Computed values

When Mn13FeSi2O22 [P-3m1] is calculated with hybrid DFT (HSE06), the maximum magnitude of the atomic-sphere moment μ(Mn) is 4.34 μ_B and the maximum magnitude of the atomic-sphere moment μ(Fe) is 4.06 μ_B.

We ran hybrid DFT (HSE06) on La$_{2}$NiTiO$_{6}$ [R$\bar{3}$, #148] and found that its maximum magnitude of the atomic-sphere moment μ(Ni) is 1.71 μ_B. As measured, La2NiTiO6 (P21/c) has an ordered moment of 2.05 μB (for Ni, 1.5 K, neutron powder diffraction).